When rhombohedral BiInSe$_{2}$ (R$\bar{3}$m) is calculated with PET-OMat-S (machine-learned potential), the ΔE$_{f}$ is -0.39 eV atom⁻¹.

We ran r2SCAN on tetragonal AlScN$_{2}$ (P4/mmm) and found that its ΔE$_{f}$ is -1.62 eV atom⁻¹.

When monoclinic CrAgSi$_{2}$O$_{6}$ (C2/c) is calculated with PBE+U, the ΔE$_{f}$ is -2.54 eV atom⁻¹.

When trigonal Bi$_{4}$PbTe$_{7}$ (P$\bar{3}$m1) is calculated with PBE+D3(BJ), the ΔE$_{f}$ is -0.26 eV atom⁻¹. As measured, it has a formation enthalpy of -223 kJ/mol.

We ran PBEsol on tetragonal CdPbSe$_{2}$ (P4/mmm) and found that its ΔE$_{f}$ is -0.45 eV atom⁻¹.

We ran PBEsol on cubic PdPtSi (F$\bar{4}$3m) and found that its ΔE$_{f}$ is 0.00 eV atom⁻¹.

When orthorhombic RuPtCoTi (Pmmm) is calculated with MACE-MPA-0 (machine-learned potential), the ΔE$_{f}$ is -0.49 eV atom⁻¹.

We ran LDA on monoclinic PdLiPt$_{3}$ (P2/m) (remark: doubtful: it includes the strain energy of another functional's geometry) and found that its ΔE$_{f}$ is -0.30 eV atom⁻¹.

When cubic Ge$_{2}$HfTiO$_{6}$ (Fm$\bar{3}$m) is calculated with r2SCAN, the ΔE$_{f}$ is -2.24 eV atom⁻¹.

When Hg6SeTe5 (P3m1) is calculated with MACE-MPA-0 (machine-learned potential), the ΔE$_{f}$ is -0.19 eV atom⁻¹.

We ran LDA on orthorhombic ScB$_{5}$P$_{6}$ (Amm2) (remark: doubtful: it includes the strain energy of another functional's geometry) and found that its ΔE$_{f}$ is 0.19 eV atom⁻¹.

When rhombohedral GaIn$_{3}$O$_{6}$ (R32) (R32 order with 38% unlike pairs) is calculated with SevenNet-l3i5 (machine-learned potential), the ΔE$_{f}$ is -1.61 eV atom⁻¹.

We ran SCAN on hexagonal Zn$_{2}$La (P6/mmm) (remark: doubtful: it includes the strain energy of another functional's geometry) and found that its ΔE$_{f}$ is -0.39 eV atom⁻¹. Experiment gives Zn2La (Imma) a formation enthalpy of -101 kJ/mol (give or take 0.061, at 298 K, by solution calorimetry in tin).

When LaYAl2O6 (R32) is calculated with r2SCAN (remark: doubtful: it includes the strain energy of another functional's geometry), the ΔE$_{f}$ is -3.66 eV atom⁻¹.

When orthorhombic Ti$_{2}$ZrHfN$_{4}$ (Pmmm) is calculated with PBEsol, the ΔE$_{f}$ is -2.12 eV atom⁻¹.

We ran WC on monoclinic Ti$_{3}$HfSi$_{4}$ (Pm) (remark: doubtful: it includes the strain energy of another functional's geometry) and found that its ΔE$_{f}$ is -0.82 eV atom⁻¹.

We ran PBE+U on orthorhombic VSrLiO$_{4}$ (Cmcm) and found that its ΔE$_{f}$ is -2.78 eV atom⁻¹.

When orthorhombic BiPbMn$_{2}$ (Amm2) is calculated with PBE, the ΔE$_{f}$ is 0.34 eV atom⁻¹.

When YInAl2N4 (C2/m) is calculated with r2SCAN, the ΔE$_{f}$ is -1.06 eV atom⁻¹.

We ran PBE+D3(BJ) on monoclinic PtHfSe$_{4}$ (P2/m) and found that its ΔE$_{f}$ is -0.76 eV atom⁻¹.

We ran PBEsol on NaLaFeTaO6 (F-43m) and found that its ΔE$_{f}$ is -2.54 eV atom⁻¹.

We ran PBE+D3 on tetragonal ZnSn$_{2}$CuO$_{4}$ (I4mm) and found that its ΔE$_{f}$ is -0.92 eV atom⁻¹.

We ran LDA on orthorhombic Al$_{3}$Ga$_{3}$NAs$_{5}$ (Pmm2) (remark: doubtful: it includes the strain energy of another functional's geometry) and found that its ΔE$_{f}$ is -0.29 eV atom⁻¹.

We ran LDA on Re3Co5 (Pmm2) and found that its ΔE$_{f}$ is 0.05 eV atom⁻¹.

We ran MACE-MPA-0 (machine-learned potential) on monoclinic AlGa$_{2}$YN$_{4}$ (Pm) and found that its ΔE$_{f}$ is -0.92 eV atom⁻¹.

When cubic BN (Fm$\bar{3}$m) is calculated with r2SCAN+rVV10, the ΔE$_{f}$ is 0.47 eV atom⁻¹. Measurements on BN (phase not stated) find a formation enthalpy of -252 kJ/mol, or -1.31 eV/atom (298 K).

We ran PBEsol on trigonal W$_{2}$TeO$_{9}$ (P$\bar{3}$m1) and found that its ΔE$_{f}$ is -1.76 eV atom⁻¹.

When cubic SnPbMo$_{6}$ (Pm$\bar{3}$) is calculated with PBE, the ΔE$_{f}$ is 0.26 eV atom⁻¹.

When rhombohedral Cd$_{2}$SSe (R$\bar{3}$m) is calculated with PW91, the ΔE$_{f}$ is -0.56 eV atom⁻¹.

When monoclinic TiHfO$_{4}$ (C2/m) is calculated with PBE (remark: doubtful: it includes the strain energy of another functional's geometry), the ΔE$_{f}$ is -3.29 eV atom⁻¹. Measurements on TiHfO4 (orthorhombic alpha-PbO2 type, disordered, Pbcn) find a formation enthalpy of -2034 kJ/mol (powder, 298 K, oxide-melt solution calorimetry with tabulated oxide enthalpies).

We ran PBE on orthorhombic Ni$_{7}$Co$_{2}$Fe$_{3}$ (Pmmm) and found that its ΔE$_{f}$ is -0.07 eV atom⁻¹.

We ran PBE on monoclinic Al$_{3}$In$_{3}$P$_{4}$As$_{2}$ (Cm) and found that its ΔE$_{f}$ is -0.38 eV atom⁻¹.